Computed values

Formula  Space group  Case  Theory  Remark  Result  experiment
monoclinic BaIn<sub>2</sub>O<sub>4</sub>  P2<sub>1</sub>/m  gallium substituting for indium (Ga<sub>In</sub>) (site 1 of 2), 1 out of 8  PET-OMat-S (machine-learned potential)  -  substitution energy -0.14 eV  -
rhombohedral PdNiCu<sub>2</sub> (10-10)  R-3m  6.7 Å thick film  WC  doubtful: it includes the strain energy of another functional's geometry  surface energy 2.23 J/m2  -
orthorhombic Nb<sub>3</sub>AsP<sub>2</sub>  Fdd2  -  HSE06  doubtful: it includes the strain energy of another functional's geometry  formation energy -1.07 eV/atom  -
Ta4NbSe4  I4/m  -  PET-MAD-S 1.6 (machine-learned potential)  -  volume 18.4 Å³/atom  -
trigonal NaAgBaFeV<sub>2</sub>O<sub>8</sub>  P3m1  -  r2SCAN  doubtful: the cell and its end members may not have kept one structure  energy of mixing from Na2BaFeV2O8 and Ag2BaFeV2O8 in the P-3m1 structure 59.85 meV/atom  -
rhombohedral barium bismuth oxide  R3  germanium substituting for bismuth (Ge<sub>Bi</sub>) (site 2 of 2), 1 out of 8  TASK  -  net spin moment of the cell 1.003 μB; largest spin moment on one atom 0.156 μB  -
InAl3P2Sb2  R3m  (11-20) surface, 6.3 Å film  PBEsol+D3  doubtful: it includes the strain energy of another functional's geometry  surface energy 0.84 J/m2  -
delafossite copper indium oxide  -  phosphorus substituting for oxygen (P<sub>O</sub>), 1 out of 14  r2SCAN+rVV10  -  substitution energy 4.95 eV  -
zinc-blende manganese monotelluride  -  -  HSE06  -  calculated band gap 1.68 eV  MnTe (zincblende, F-43m): band gap = 3.2 eV (film, metastable, MBE-grown)
orthorhombic Cs<sub>3</sub>ReO<sub>5</sub>  Cmcm  neutral vacancy on the oxygen sublattice (V<sub>O</sub>) (site 1 of 3), 36-atom supercell  HSE06  -  mean outward shift of the defect site's first shell of neighbours 0.128 Å; largest shift of a host atom 0.372 Å  -
AlB2-type MgB2  P6/mmm  -  r2SCAN  -  volume 9.5 Å³/atom  volume = 9.68 Å³/atom (diffraction)
tetragonal Ti<sub>8</sub>N<sub>4</sub>O  P-4m2  carbon substituting for nitrogen (C<sub>N</sub>) (site 2 of 3), 1 out of 8  PBEsol  -  substitution energy 1.97 eV  -
Hg4STe3  R3m  In substituting for Hg (site 4 of 4), 1 in 16  r2SCAN  -  lattice constant a 4.563 Å; lattice constant c 44.55 Å; mean distance from the doped site to its 4 nearest neighbours 2.745 Å; change in volume per atom 0.976 %  -
monoclinic ordered Mg<sub>0.5</sub>Cd<sub>0.5</sub>Se<sub>0.75</sub>Te<sub>0.25</sub>  Cm  neutral cadmium self-interstitial (Cd<sub>i</sub>), 32-atom supercell  B3LYP  -  calculated gap between filled and empty levels 1.329 eV  -
HfZr3Co4Zn4  Cm  -  PET-OMat-S (machine-learned potential)  -  shear modulus (Hill average) 56.87 GPa; Young's modulus (Hill average) 149.6 GPa; highest zone-centre vibration of the computed cell 245.0 cm⁻¹; energy of mixing from ZrCoZn and HfCoZn in the Cmcm structure 0.964 meV/atom; Poisson's ratio (Hill average) 0.316; longitudinal speed of sound in a polycrystal 4.968 km/s  -
Mg2PdSn2  I41/amd  (001) surface, 19.6 Å film  r2SCAN  -  density of states within about 0.2 eV of the Fermi level 0.316 states/eV per atom  -